thortveitite-type scandium disilicate, temperature: 300 / r²SCAN / largest eigenvalue of κ<sub>lat</sub> (r2SCAN, phonon BTE, T = 300 K) 10.44 W/(m·K) / average lattice thermal conductivity κ<sub>L</sub> at 300 K without isotope scattering (Boltzmann transport equation, r2SCAN) 9.70 W/(m·K) / 4-phonon to total scattering rate ratio for heat-carrying modes (phonon BTE, r2SCAN, 300 K) 15.3 % / MFP below which phonons contribute 50% of κ<sub>lat</sub> at 300 K (r²SCAN, BTE) 46.1 nm / κ<sub>ph</sub>,a (300 K, r2SCAN BTE) 9.85 W/(m·K) / r2SCAN lattice thermal conductivity κ<sub>L</sub> in the b direction at 300 K from the phonon Boltzmann equation 8.76 W/(m·K); vs experimental value: thermal conductivity 9.3 W/(m K) (polycrystal, 295 K, steady-state thermoreflectance)
W<sub>3</sub>V<sub>3</sub>Si<sub>2</sub> (space group No. 155) / r²SCAN / shear modulus of elasticity 153 GPa / Young's modulus (Y) 384 GPa
Zn<sub>7</sub>MgO<sub>8</sub> (space group No. 156) / r²SCAN / κ<sub>ph</sub>,a (300 K, r2SCAN BTE) 27.21 W/(m·K) / r2SCAN lattice thermal conductivity κ<sub>L</sub> in the b direction at 300 K from the phonon Boltzmann equation 27.21 W/(m·K) / κ<sub>L</sub> along c at 300 K (r2SCAN-BTE) 32.10 W/(m·K) / MFP below which phonons contribute 50% of κ<sub>lat</sub> at 300 K (r²SCAN, BTE) 152.3 nm / average lattice thermal conductivity κ<sub>L</sub> at 300 K without isotope scattering (Boltzmann transport equation, r2SCAN) 31.23 W/(m·K) / 4-phonon to total scattering rate ratio for heat-carrying modes (phonon BTE, r2SCAN, 300 K) 9.9 %
In<sub>3</sub>AgAs<sub>2</sub>Te<sub>2</sub> (space group No. 115), temperature: 300 / Boltzmann equation in PET-MAD, on a structure that the potential relaxed and DFT didn't / average phonon linewidth-to-frequency ratio at 300 K from the Boltzmann transport equation with a machine-learned interatomic potential 3.17 % / off-diagonal share of the lattice thermal conductivity at 300 K in an MLIP-based BTE calculation 2.96 % / MLIP-BTE ratio of four-phonon to total scattering for heat-conducting modes at T = 300 K 17.8 % / mean free path above which phonons carry half of the heat at 300 K (Boltzmann transport, machine-learned potential) 38.4 nm
NdBr<sub>2</sub>Cl (2 0 -1) (space group No. 6) / r2SCAN+rVV10 / surface formation energy 0.27 J/m²
Zn<sub>4</sub>Pt<sub>2</sub>Ac (space group No. 136) / r²SCAN / transport spin polarization (negative if minority spins dominate) 0.00 % / smallest principal plasma frequency 4.42 eV / free-carrier plasma frequency along the direction where it is highest 5.17 eV / product of bulk resistivity and electron mean free path 15.1 10⁻¹⁶ Ω m² / resistivity × electron MFP, best axis 12.3 10⁻¹⁶ Ω m² / resistivity scaling figure of merit ρ<sub>0</sub> × λ (worst axis) 17.0 10⁻¹⁶ Ω m²
Cu2SBr (space group I-42d) / HSE / ΔE<sub>f</sub> -0.31 eV/atom
In<sub>3</sub>CuZr<sub>5</sub> (space group No. 193) / GGA-PBEsol / shear modulus of elasticity 47 GPa / Young's modulus (Y) 124 GPa